crystal & space group & case & method & remark & result & experiment \\
\hline
CdPbAs$_{2}$ & I$\bar{4}$2d & - & DFT-r2SCAN & - & density 6.498 g/cm^3; avg. NN distance r$_{NN}$ 2.675 Å; lattice constant a 6.219 Å; lattice parameter c 12.41 Å; average Pb-site bond length (4 nearest neighbors) 2.723 Å & - \\
ordered Sn$_{0.5}$Si$_{2.5}$N$_{4}$ & Pm & - & LAK & - & theoretical band gap E$_{g}$ 3.99 eV & - \\
Ti$_{2}$PtSe$_{6}$ & C2/m & at 4.5 GPa & r²SCAN+D3(BJ) & - & lattice constant a 15.20 Å; lattice constant b 3.539 Å; lattice parameter c 7.086 Å; density 6.939 g/cm^3; avg. NN distance r$_{NN}$ 2.509 Å; smallest first-neighbour distance of selenium 2.496 Å & - \\
CaCu$_{2}$O$_{3}$ & Pmmn & -1.5% uniaxial strain along [100] & DFT-PBEsol & - & D(E) averaged from about 0.4 eV below to about 0.4 eV above E$_{F}$ 0.282 states/eV per atom; strain energy 1.336 meV atom⁻¹; σ (uniaxial, tension positive) -2.287 GPa & - \\
MgCd$_{5}$SeTe$_{5}$ & P3m1 & - & PET-OMat-S (machine-learned potential) & without LO-TO splitting & highest phonon wavenumber at q = 0 (without LO–TO splitting) 247 cm⁻¹ & - \\
ordered Cd$_{0.25}$Zn$_{0.75}$O & Cm & on the lattice of MgZn3O4 & DFT-PBEsol & - & average electron effective mass 0.09 m0 & - \\
Zn3SeTe2 & C222 & -1.5% biaxial strain in the (001) plane & Stillinger-Weber (force field) & doubtful: it relaxed to a cell whose proportions differ from the given one's by over 8% & volume per atom 24.6 Å³/atom & - \\
Be$_{2}$HgZnTeSe$_{3}$ & Cm & - & DFT-HSE06 & - & theoretical band gap E$_{g}$ 1.48 eV & - \\
Y$_{6}$Fe$_{4}$AgAu & I4/mmm & - & DFT-r2SCAN & doubtful: it relaxed to a cell whose proportions differ from the given one's by over 8% & B$_{0}$ 66 GPa & - \\
OsTlBr$_{6}$ & R$\bar{3}$m & -0.75% uniaxial strain along [11-20] & DFT-r2SCAN & - & total magnetic moment per atom 0.00 μB/atom & - \\
C$_{10}$H$_{16}$N$_{2}$O$_{3}$S$_{4}$ & C2/c & - & r²SCAN+rVV10 & - & volume per atom 10.1 Å³/atom & volume 11.05 Å³/atom (300 K, diffraction) \\
Mg$_{5}$Ag$_{6}$Ga & Immm & - & MS0 & doubtful: it includes the strain energy of another functional's geometry & ΔE$_{f}$ -0.29 eV/atom & - \\
CoTi2O4 & Fd-3m & - & BEEF-vdW & doubtful & ΔE$_{f}$ -2.36 eV/atom & - \\
ScHfIrCo & F$\bar{4}$3m & - & DFT (LDA) & - & volume per atom 15.4 Å³/atom & - \\
Zr$_{5}$CdPb$_{3}$ & P6$_{3}$/mcm & +1% biaxial strain in the (0001) plane, other dimensions held & DFT-r2SCAN & - & D(E) averaged from about 0.4 eV below to about 0.4 eV above E$_{F}$ 0.739 states/eV per atom; strain energy 3.515 meV atom⁻¹; average in-plane stress (σ$_{xx}$ + σ$_{yy}$)/2 (tensile > 0) 2.524 GPa & - \\
Fe$_{3}$Sn & P6$_{3}$/mmc & +1% biaxial strain in the (10-10) plane & DFT-r2SCAN & - & total magnetic moment per atom 2.00 μB/atom & Fe3Sn (P63/mmc): net moment 1.7 μB/atom (at 2 K, by SQUID magnetometry, on a single crystal) \\